{"compound": "hexagonal Au2CuSn3", "space_group": "P63/mcm", "system": "+1% (0001) biaxial strain", "method": "PBEsol", "DOS within ~0.4 eV of E_F [states/eV per atom]": 0.359, "total energy per atom referenced to zero strain [meV/atom]": 1.971, "average in-plane stress (tensile positive) [GPa]": 1.657}
{"compound": "rhombohedral Sc2GaAlO6", "space_group": "R3", "system": "at p = 2.5 GPa", "method": "SevenNet-l3i5 (machine-learned potential)", "average volume per atom [Å^3/atom]": 10}
{"compound": "trigonal GeSi4C4Sn", "space_group": "P3m1", "method": "rev-vdW-DF2", "remark": "doubtful", "DOS within ~0.2 eV of E_F [states/eV per atom]": 0.191}
{"compound": "tetragonal GdAu4Si2", "space_group": "P42/mmc", "method": "PBE+U", "E_f [eV atom⁻¹]": -0.5}
{"compound": "B1 indium(III) nitride", "method": "PBEsol", "average volume per atom [Å^3/atom]": 12, "observed": "InN (P63mc): volume = 15.39 Å³/atom (diffraction)"}
{"compound": "tetragonal HfZr3O8", "space_group": "P-4m2", "method": "PBE", "theoretical band gap E_g [eV]": 4.1}
{"compound": "hexagonal K5AuPBi", "space_group": "P63mc", "method": "LDA", "calculated density [g/cm3]": 3.881, "mean nearest-neighbour (NN) spacing [Å]": 2.988, "a-axis length [Å]": 5.678, "c-axis length [Å]": 19.38, "Bi-site bond distance averaged over the first neighbor shell [Å]": 2.755}
{"compound": "tetragonal MgZnTe2", "space_group": "P-4m2", "method": "LDA", "remark": "doubtful", "frequency of the lowest Γ-point optical mode (negative values denote imaginary frequencies) [1/cm]": 65.38}
{"compound": "V2S5", "space_group": "I4/mmm", "method": "WC", "average volume per atom [Å^3/atom]": 29}
{"compound": "orthorhombic HfTiSi2", "space_group": "Pmc21", "method": "PBEsol", "largest Ti–ligand distance in the first coordination shell [Å]": 2.792}
{"compound": "rhombohedral RuCoSi4", "space_group": "R-3m", "method": "PBEsol", "a-axis length [Å]": 3.735, "c-axis length [Å]": 20.28, "calculated density [g/cm3]": 5.536, "mean nearest-neighbour (NN) spacing [Å]": 2.303}
{"compound": "trigonal magnesium silicon nitride", "space_group": "P3m1", "method": "PET-OMat-S (machine-learned potential)", "E_f [eV atom⁻¹]": -0.9}
{"compound": "trigonal CrVAsP", "space_group": "P3m1", "system": "at p = 1.5 GPa", "method": "r2SCAN", "average volume per atom [Å^3/atom]": 13}
{"compound": "monoclinic TiSiN2O", "space_group": "Cc", "method": "PBEsol", "bulk modulus [GPa]": 108}
{"compound": "In2GaP2Bi", "space_group": "P3m1", "system": "-1.5% biaxial strain in the (0001) plane", "method": "r2SCAN", "DOS within ~0.2 eV of E_F [states/eV per atom]": 0.023}
{"compound": "tetragonal Ni6GaAl", "space_group": "P4/mmm", "system": "-1% (001) biaxial strain", "method": "PET-OMat-S (machine-learned potential)", "average volume per atom [Å^3/atom]": 11}
{"compound": "rhombohedral PdCoNi6", "space_group": "R-3m", "method": "PBEsol", "calculated density [g/cm3]": 9.693, "mean nearest-neighbour (NN) spacing [Å]": 2.371, "a-axis length [Å]": 3.968, "c-axis length [Å]": 19.51, "average Pd-site bond length (8 nearest neighbors) [Å]": 2.478}
{"compound": "tetragonal Li4AgF5", "space_group": "I4/mmm", "method": "vdW-DF-cx", "E_f [eV atom⁻¹]": -2.7}
{"compound": "PbHgSe2", "space_group": "P3m1", "method": "PBE", "E_f [eV atom⁻¹]": -0.3}
{"compound": "Tl5VO4", "space_group": "Pmn21", "method": "r2SCAN", "theoretical k-mesh bandgap (can be wider than the actual bandgap, values under 0.1 eV given as 0) [eV]": 0.00}
{"compound": "B1 lithium chloride", "system": "+1% (110) biaxial strain", "method": "r2SCAN", "total energy per atom referenced to zero strain [meV/atom]": 0.705, "average in-plane stress (tensile positive) [GPa]": 0.755}
{"compound": "orthorhombic BaPbRu2O6", "space_group": "Imm2", "method": "PBE", "average volume per atom [Å^3/atom]": 13}
{"compound": "triclinic lithium manganese dioxide", "space_group": "P-1", "system": "-4.5% (001) biaxial strain", "method": "LDA+U", "maximum site-projected spin moment [Bohr magnetons]": 3.403, "observed": "unstrained LiMnO2 (Pmmn): ordered moment = 3.69 μB (for Mn, 11 K, neutron powder diffraction)"}
{"compound": "orthorhombic Fe3CoPdNi", "space_group": "Amm2", "system": "uniaxially strained by +1.5% along [001]", "method": "MACE-MPA-0 (machine-learned potential)", "total energy per atom referenced to zero strain [meV/atom]": 0.662, "uniaxial stress (tension positive) [GPa]": 1.174}